Crystal & Symmetry & System & Functional & Result & observed \\
\hline
YIrWO6 & Pna21 & - & r2SCAN & magnetic moment per atom 0.00 Bohr magnetons per atom & - \\
CdV2O4(OH)2 & Pnma & - & r²SCAN+U & maximum atomic magnetic moment μ_max 0.77 μ_B; μ_0M_s 0.21 T; energy by which FM order is favored over the best competing order 1 meV per magnetic atom & - \\
Sc4Mg11Si & P21/m & - & r2SCAN & mean atomic volume 22.9 Å³/atom & - \\
NiGe2F6 & Pa-3 & - & r²SCAN+U & magnetic moment per atom 0.00 Bohr magnetons per atom & - \\
Na4Cu2Te2S & Cmcm & (311) surface & r2SCAN & surface energy γ 0.14 J m⁻² & - \\
TmMgAu2 & Fm-3m & - & r2SCAN & bulk modulus B 99 GPa & - \\
TiSn2O4 & P42/mbc & - & HSE06 & theoretical min. direct gap 2.09 eV; mass density 5.38 g/cm³; formation energy with respect to competing phases 34 meV/atom & band gap = 1.5 eV (powder, surface photovoltage spectroscopy) \\
CaCuGe3 & Pm-3n & (110) surface plane & r2SCAN & surface energy γ 0.41 J m⁻² & - \\
Ta35WN18 & Cm & (100) surface plane & r2SCAN & surface energy γ 2.97 J m⁻² & - \\
SrCa2GeS4 & Cm & - & r2SCAN & heat of formation -1.89 eV per atom & - \\
Ta2Co3Be & P63/mmc & - & r2SCAN & mean atomic volume 12.1 Å³/atom & - \\
Ba2HoGaSe5 & Cmc21 & - & HSE06 & mean atomic volume 29.6 Å³/atom & - \\